First-principles data

A neutral Se self-interstitial in monoclinic ordered ZnS0.6Se0.4 (#8) (30 atoms per supercell, pure elements as reference) was studied in SevenNet-l3i5 (machine-learned potential), where its formation energy equals 2.24 eV.
The neutral W vacancy in trigonal ordered W0.5Mo0.5SeTe (#156) (24 atoms per supercell, pure elements as reference) was studied in PET-OMat-S (machine-learned potential) (remark: doubtful: it includes the strain energy of another functional's geometry), where its formation energy equals 2.56 eV.
The (001) surface of ZnSnO3 (C2/m) (11.8 Å film) was studied in PBE, where its conduction band minimum below the vacuum level equals 6.38 eV.
triclinic ordered Ga0.5Al0.5As (#1) was studied in PBEsol, where its calculated maximum gap around the Fermi energy equals 1.006 eV and its calculated gap between the highest occupied and lowest unoccupied levels equals 1.006 eV.
Within PBE, F replacing O (site 6 of 6) in orthorhombic ordered Hf0.25Zr0.75O2 (#25) (6.25% F doping) (remark: doubtful: the moment doesn't fit the electron count, so bands are partly filled on this k-mesh) is found to have a net magnetic moment of the simulation cell (spin only) of 0.576 μ_B and a largest on-site spin moment of 0.108 μ_B.
Within PBEsol, the (010) surface of HfTa2NbO8 (Imm2) (10.5 Å film) (remark: doubtful: it includes the strain energy of another functional's geometry) is found to have a surface energy per unit area of 0.90 J m⁻².
Within rVV10, Ta replacing Zr in monoclinic MoZrTe4 (#11) (25% Ta doping) is found to have an average DOS within approximately ±0.4 eV of the Fermi level of 0.449 states/eV per atom.
Measurements on undoped ZnS0.5Te0.5 (alloy) find a band gap of 2.36 eV. Within optB88-vdW, Al replacing Zn (next to 4 Te) in trigonal ordered ZnS0.5Te0.5 (#156) (6.25% Al doping) is found to have a calculated maximum gap around the Fermi energy of 0.412 eV and a calculated gap between the highest occupied and lowest unoccupied levels of 0.000 eV.
The (11-20) surface of SrCaSTe (R3m) (6.6 Å film) was studied in GLLB-SC, where its calculated energy gap equals 3.80 eV.
A 2D form of tetragonal CuSnO2 (#99) (4-layer slab) was studied in PBE+D3(BJ) (remark: doubtful), where its E_vac − EF equals 5.17 eV.
A neutral P interstitial in Cd2AsP3 (C2) (24-atom cell, from the pure elements) was studied in PBE (remark: doubtful: it includes the strain energy of another functional's geometry), where its formation energy equals 2.11 eV.
orthorhombic InBAl2Sb4 (#25) was studied in PBEsol, where its calculated energy gap equals 0.00 eV.
the tetragonal MoTiN(100) surface (#119) (6.4 Å thick layer) was studied in MACE-MPA-0 (machine-learned potential), where its surface energy per unit area equals 1.97 J m⁻².
As measured, BN (hexagonal (layered), P63/mmc) has a smallest direct gap of 6.42 eV (film, 300 K, photocurrent excitation spectroscopy). Within HSE06@PBE, hexagonal BN (#187) is found to have a calculated smallest direct gap of 5.856 eV.
Within PBEsol, the tetragonal CoMnHf2(110) surface (#123) (8.8 Å thick layer) (remark: doubtful) is found to have an average nearest-neighbor distance of 2.590 Å, a distance between the top and bottom atomic planes of the slab of 6.596 Å and a shortest interatomic distance of 2.528 Å.
the trigonal InBNP(11-20) surface (#156) (5.1 Å thick layer) was studied in HSE03, where its calculated smallest direct gap equals 1.133 eV.
the trigonal ZnCuMgO3(11-20) surface (#156) (9.6 Å thick layer) was studied in r2SCAN, where its E_vac − EF equals 5.01 eV.
Within r2SCAN, a sheet of W2MoTe2S2Se2 is found to have a conduction band minimum below the vacuum level of 3.78 eV.
Within rVV10, orthorhombic Sn5MgO6 (#25) is found to have a G_Hill of 19.87 GPa, an aggregate Young's modulus Y (VRH) of 50.01 GPa and a Poisson's ratio (Voigt–Reuss–Hill average) of 0.258.
Within PBEsol, the orthorhombic Cu2MoTi(100) surface (#31) (4.4 Å thick layer) (remark: doubtful: it includes the strain energy of another functional's geometry) is found to have a surface energy per unit area of 2.10 J m⁻².
tetragonal ordered Hf0.5Zr0.5O2 (#88) was studied in PBEsol, where its calculated smallest direct gap equals 4.243 eV.
The neutral H vacancy (next to 2 Cs and 4 Rb) in cubic ordered Cs0.25Rb0.75H (#221) (periodic cell with 32 atoms) was studied in PBEsol, where its net magnetic moment of the simulation cell (spin only) equals 1 μ_B and its largest on-site spin moment equals 0.013 μ_B.
A 2D form of monoclinic BiSbSeTe2 (#6) (layer count 1) was studied in PBE+D3 (remark: doubtful), where its VBM depth below vacuum equals 5.04 eV.
cubic Ba4As3 (#220) was studied in PBEsol, where its unit-cell parameter a equals 9.830 Å.